Calculated properties

Within PET-OMat-S (machine-learned potential), Ir$_7$Ti (Fm$\bar{3}$m, cubic) is found to have a lowest optical phonon at the zone centre (negative if imaginary) of 96.57 cm⁻¹. Bi$_2$FePdSr (F222, orthorhombic) was studied in DFT-r2SCAN (remark: doubtful: it includes the strain energy of another functional's geometry), where its energy of formation equals -0.30 eV/atom. Within DFT-PBEsol, LaSF (P4/nmm, tetragonal) is found to have a mean electron mass of 0.44 m_e. 2H-SiC (wurtzite-type initial configuration) was studied in non-SCC DFTB (tight binding), where its volume equals 10.6 Å³/atom. Experiment gives SiC (P63mc) a volume of 10.34 Å³/atom (diffraction). Pb$_3$HgSe$_2$Te$_2$ (Cmmm, orthorhombic) ((010) in-plane biaxial strain of +1.2%) was studied in GFN1-xTB (tight binding), where its volume equals 28.1 Å³/atom. TiAu4 (I4/m) (+3% uniaxial strain along [110], other dimensions held) was studied in EAM (force field), where its energy relative to the unstrained cell equals 8.055 meV/atom and its uniaxial stress, positive in tension equals 4.705 GPa. Within DFT-HSE06, Zn7S5SeTe (R3m) (+0.5% uniaxial strain along [0001]) is found to have a volume of 21.7 Å³/atom. IrO$_3$ (R$\bar{3}$c, rhombohedral) ((11$\bar{2}$0) in-plane biaxial strain of +2%) was studied in DFT-PBEsol, where its calculated band gap equals 0.00 eV. SnAgZr (Pnma, orthorhombic) was studied in PET-OMAD-S (machine-learned potential), where its shear modulus (Hill average) equals 43.75 GPa, its Young's modulus (Hill average) equals 115.5 GPa, its Poisson's ratio (Hill average) equals 0.320, its longitudinal speed of sound in a polycrystal equals 4.349 km/s, its transverse speed of sound in a polycrystal equals 2.237 km/s and its elastic Debye temperature equals 274.2 K. Within DFT-HSE06, SnZnCuAgSe$_4$ (C2, monoclinic) (I$\bar{4}$-ordered) is found to have a calculated band gap of 0.90 eV. As measured, SnZnCuAgSe4 (alloy, I-4) has a band gap of 1.12 eV (film). Within SCAN, NbHf$_3$O$_8$ (P$\bar{4}$m2, tetragonal) is found to have a density of states within about 0.4 eV of the Fermi level of 0.293 states/eV per atom. Within SCAN, NbScLu$_2$O$_7$ (Cm, monoclinic) (in the Lu$_2$AlNbO$_7$ lattice) is found to have a hole mass (harmonic mean over directions) of 2.035 m_e.